Calculated properties

Compound; Space group; Case; Theory; Remark; Result; experiment
NaC; I41/acd; -; DFT-PBE; -; E_form 0.2 eV atom⁻¹; formation enthalpy 17.2 kJ/mol for Na2C2
TaSi2; Fddd; (001) surface, 6.5 Å film; DFT-PBE; -; "average nearest-neighbor distance ⟨dNN⟩ 2.604 Å; film thickness measured between the outermost atomic centers 4.534 Å; shortest interatomic distance 2.558 Å"; -
HfOS; P2₁3, No. 198; (001) face, slab thickness = 8.5 Å; DFT-PBEsol; -; electron affinity 3.1 eV; -
Ta₂HfC₃; Immm, No. 71; (001) face, slab thickness = 19.2 Å; DFT (r2SCAN); -; work function Φ 4.2 eV; -
Co2Ni3CuAl6; Pmm2; -; DFT (r2SCAN); doubtful: it includes the strain energy of another functional's geometry; E_form -0.6 eV atom⁻¹; -
IrSbTe; Pca2₁, No. 29; -; DFT-PBEsol; -; "length of lattice vector a 6.402 Å; lattice constant b 6.408 Å; c 6.399 Å; density 11.17 g/cc; average nearest-neighbor distance ⟨dNN⟩ 2.646 Å; shortest interatomic distance 2.637 Å"; IrSbTe (pyrite type, P213): density 11.2 g/cm³ (298 K, ordered, X-ray density)
MnP-type NiSi; -; (100) face, slab thickness = 10.3 Å; DFT (LDA); -; mean density of states in a window of roughly ±0.2 eV centred on EF 0.412 states/eV per atom; -
Zr₃NbHf₂C₃N₃; P31m, No. 157; -; RPBE; doubtful: it includes the strain energy of another functional's geometry; energy relative to the composition-weighted average of HfZrCN and NbZrCN in their P3m1 forms 7.565 meV per atom; -
hexagonal Rb₃Sb; -; point defect Sn_Sb, 1 in every 6 substituted; PET-OMat-S (machine-learned potential); -; energy of substitution 1.4 eV; -
graphite (C); P6₃/mmc, No. 194; isolated sheet, 2 monolayers; rev-vdW-DF2; -; work function Φ 4.5 eV; C (P63/mmc): work function 4.8 eV (film, 7 layers, Kelvin probe force microscopy in ultra-high vacuum)
Cu₃InO₂; R3̄m, No. 166; -; DFT-PBE; -; stiffness matrix element C44 4.70 GPa; -
Al₅Cu₃Ni₂; P4/mmm, No. 123; (110) face, slab thickness = 8.3 Å; DFT-PBE; -; calculated energy gap 0.0 eV; -
akimotoite (MgSiO₃); R3̄, No. 148; (0001) face, slab thickness = 9.1 Å; DFT-PBE; -; electron affinity 1.1 eV; -
SiGe₂N₄; P2₁/m, No. 11; (010) face, slab thickness = 4.5 Å; optB88-vdW; -; ionization potential (IP) 6.2 eV; -
NdCsTe₂; R3̄m, No. 166; (112̄0) face, slab thickness = 4.6 Å; DFT-PBEsol; not the ground state; work function Φ 4.4 eV; -
rutile-type SiO₂; -; (100) face, slab thickness = 14.7 Å; HSEsol; -; ionization potential (IP) 10.0 eV; SiO2 (amorphous): ionisation energy 9.4 eV
AuCrO2; R-3m; (11-20) surface, 7.6 Å film; vdW-DF-C09; -; largest local magnetic moment (spin contribution) 2.912 Bohr magnetons; -
bcc In; -; (001) face, slab thickness = 9.3 Å; LDA+SOC; doubtful: it includes the strain energy of another functional's geometry; E_surf 0.6 J/m²; In (I4/mmm): mean surface energy 0.63 J/m² (generally measured just below the melting point)
Pd₂SrGe₂; I4/mmm, No. 139; (100) face, slab thickness = 8.7 Å; DFT (r2SCAN); -; E_surf 1.0 J/m²; -
AlGaIn₂O₆; R3, No. 146; neutral point defect V_In (site 2 of 2), vs. pure elements, 40 atoms/cell; vdW-DF-cx; doubtful: it includes the strain energy of another functional's geometry; formation energy 7.7 eV; -
orthorhombic MgSiN2; Pna21; neutral Mg vacancy, 32-atom cell; DFT-PBE; -; "calculated widest band gap in the vicinity of the Fermi level 3.434 eV; calculated energy of the lowest unoccupied state relative to the highest occupied state 0.000 eV"; undoped MgSiN2 (wurtzite-type superstructure, orthorhombic, Pna21): band gap 5.6 eV (powder, X-ray absorption and emission spectroscopy)
Zr₃ScSi₄; Imm2, No. 44; (100) face, slab thickness = 5.7 Å; DFT-PBE; -; mean density of states in a window of roughly ±0.2 eV centred on EF 0.753 states/eV per atom; -
ordered Sn₀.₅Si₀.₅O₂; Pc, No. 7; -; DFT-PBEsol; -; bulk elastic modulus 13 GPa; -
Pb₃S₂Se; P3̄m1, No. 164; (112̄0) face, slab thickness = 4.3 Å; DFT-PBE; -; ionization potential (IP) 4.8 eV; -
beta-Si3N4; P63/m; C substituting for N (site 1 of 2), 3.12% C; PBE0@PBE; -; "calculated energy of the lowest unoccupied state relative to the highest occupied state 3.103 eV; M_tot per cell 1 Bohr magnetons; largest local magnetic moment (spin contribution) 0.224 Bohr magnetons"; -
PdAu; Pm-3m; (110) surface, 6.8 Å film; EAM (force field); -; E_surf 1.2 J/m²; -
SnMg₄Si₃N₈; P3m1, No. 156; -; DFT-PBEsol; doubtful; hole conductivity effective mass (directional harmonic mean) 0.852 m_e; -
C-type Lu₂Si₂O₇; -; (110) face, slab thickness = 5.3 Å; DFT (r2SCAN); -; electron affinity 2.6 eV; -
Sn₆CuAu₅; P3̄m1, No. 164; (101̄0) face, slab thickness = 7.5 Å; DFT (r2SCAN); doubtful: it includes the strain energy of another functional's geometry; E_surf 0.7 J/m²; -
In₄CuAu; I422, No. 97; -; DFT (r2SCAN); -; calculated energy gap 0.0 eV; -
InAlGa₂O₆; R3, No. 146; -; hybrid DFT (HSE06); -; calculated energy gap 4.4 eV; -
C54 TiSi2; Fddd; (100) surface, 4.8 Å film; DFT-PBE; -; work function Φ 3.9 eV; TiSi2 (Fddd): work function 3.95 eV